Computed values

At the PBEsol level, trigonal ordered Cs$_{0.5}$K$_{0.5}$ZnAs (space group P$\bar{3}$m1) (remark: without LO-TO splitting) shows a top zone-centre optical mode of 238 cm⁻¹. At the PBEsol level, the (110) facet of tetragonal Co1 In1 Sc2 (space group P4/mmm) (4.5-Å-thick slab) shows an electron work function of 3.73 eV. According to HSE06, a (10-10) film of Ti3In3Al2 (about 13 Å thick (on the ordered crystal's own axes)) has a computed band gap of 0.00 eV. At the HSE06 level, the (100) facet of orthorhombic Ir2 Ni1 (space group Immm) (12.1-Å-thick slab) (remark: doubtful: it includes the strain energy of another functional's geometry) shows a surface formation energy of 2.99 J/m². At the r²SCAN-L level, the (110) facet of orthorhombic Ga2 Y1 Zn4 (space group Cmmm) (11.6-Å-thick slab) shows a near-Fermi-level density of states (DOS, window half-width ≈ 0.2 eV) of 0.360 states/eV per atom. At the HISS level, the (11-20) surface of ZrCuGa (space group P-6m2) (10.4 Å film) (remark: doubtful: it includes the strain energy of another functional's geometry) shows a surface formation energy of 2.08 J/m². According to LDA, In substituting for Bi in Ba2BiTaO6 (space group R-3) (1 in 4) has a computed maximum gap around the Fermi energy of 2.243 eV and a computed HOMO-LUMO energy gap ΔE$_{HL}$ of 2.243 eV. When Ba2BiTaO6 (R-3) is measured, the band gap is 3.2 eV (film, 40 nm, optical absorption). According to HSE06, the (010) facet of monoclinic Bi1 In1 Sn3 (space group P2$_{1}$/m) (8.0-Å-thick slab) (remark: doubtful: it includes the strain energy of another functional's geometry) has a surface formation energy of 0.31 J/m².